formula & symmetry & case & functional & remark & VBM depth below vacuum [eV] & expt. \\
\hline
GaBP2 (11-20) & P3m1 & d_slab = 7.0 Å & HSE06@PBE & - & 5.5 & - \\
ordered GaAs0.2Sb0.8 (100) & I-4m2 & d_slab = 6.5 Å & PBE & - & 4.6 & - \\
MoO3-II & P21/m & sheet, 3 layers & r2SCAN & - & 8.9 & MoO3 (Pnma): ionisation energy 9.5 eV \\
Hf2ZrS6 & R-3 & two-dimensional (2D) nanosheet, thickness of 2 layers & PBE+D3(BJ) & - & 6.3 & - \\
BN & - & two-dimensional (2D) nanosheet & PBE+D3 & - & 5.8 & - \\
CsCl (110) & Pm-3m & d_slab = 8.4 Å & PBE & - & 5.4 & CsCl (Pm-3m): ionisation energy 7.71 eV (photoelectric threshold) \\
FeNiB2 (010) & P21/m & d_slab = 7.5 Å & PBEsol & doubtful & 5.4 & - \\
ordered AlSe0.5S0.5 & P-3m1 & two-dimensional (2D) nanosheet, 1 ML & PBE+D3(BJ) & doubtful & 6.0 & - \\
Janus SnSSe & P3m1 & two-dimensional (2D) nanosheet, thickness of 4 layers & r2SCAN+D3(BJ) & doubtful & 5.8 & - \\
TiSnS4 & P2/m & two-dimensional (2D) nanosheet, 1 ML & PBE+D3(BJ) & - & 6.3 & - \\
wurtzite GaSb & P63mc & (11-20) surface, 10.7 Å film & r2SCAN & - & 4.9 & GaSb (F-43m): ionisation energy 4.91 eV \\
alpha-quartz GeO2 (0001) & P3121 & d_slab = 7.5 Å & WC & - & 8.2 & - \\
wurtzite GaN & P63mc & (10-10) surface, 5.5 Å film & PBEsol & - & 5.8 & GaN (P63mc): ionisation energy 7.5 eV (p-type; sum of electron affinity and band gap) \\
Re3Te2Se2Br & P-1 & sheet, 2 layers & HSE06@PBE & - & 6.1 & - \\
LiGaS2 (11-20) & P3m1 & d_slab = 15.2 Å & PBE & - & 5.8 & - \\
ordered Sc2Se0.5Te2.5 & - & two-dimensional (2D) nanosheet & LDA & - & 5.5 & - \\
GaAl2N2As (100) & P21 & d_slab = 15.5 Å & PBE+D3(BJ) & - & 5.4 & - \\
ordered InP0.5As0.5 (001) & P213 & d_slab = 11.1 Å & PBE+D3 & - & 4.9 & - \\
CsKS & F-43m & (110) surface, 5.5 Å film & PBEsol & - & 3.1 & - \\
zincospiroffite (Zn2Te3O8) & - & (001) face, d_slab = 5.8 Å & SCAN & - & 6.1 & - \\
cubic RbBH4 (001) & F-43m & d_slab = 7.0 Å & HSE06 & - & 7.5 & - \\
PbSnTe2 (110) & P4/mmm & d_slab = 13.0 Å & PBE & - & 4.3 & - \\
thenardite (Na2SO4) & - & (001) face, d_slab = 12.3 Å & PBEsol & - & 7.0 & - \\
KScBr4 & Cmmm & (010) surface, 21.2 Å film & PBE & - & 6.8 & - \\
Cs2SnI6 double perovskite (111) & - & d_slab = 6.7 Å & PBE & - & 5.7 & Cs2SnI6 (Fm-3m): ionisation energy 5.94 eV (powder, 300 K, UPS) \\
wurtzite HgTe (10-10) & P63mc & d_slab = 12.0 Å & HSE03 & - & 5.1 & HgTe (F-43m): ionisation energy 5.5 eV (photoelectric threshold) \\
body-centered tetragonal ZnO (100) & - & d_slab = 11.0 Å & PBE & - & 5.6 & ZnO (P63mc): ionisation energy 7.82 eV (photothreshold) \\
BaS & P63/mmc & (11-20) surface, 10.9 Å film & WC & - & 3.6 & BaS (cubic, Fm-3m): ionisation energy 4.9 eV (298 K, photoelectric threshold) \\
rock-salt TlI (001) & - & d_slab = 14.2 Å & revPBE & - & 5.4 & TlI (Cmcm): ionisation energy 5.6 eV (photoelectric emission) \\
InOBr & Pmmn & two-dimensional (2D) nanosheet, thickness of 2 layers & r2SCAN+rVV10 & - & 7.6 & - \\
Ca4P2O (100) & I4/mmm & d_slab = 9.0 Å & r2SCAN+rVV10 & - & 3.1 & - \\
Na2PdAs2 (100) & Cmcm & d_slab = 12.0 Å & PBE & - & 3.1 & - \\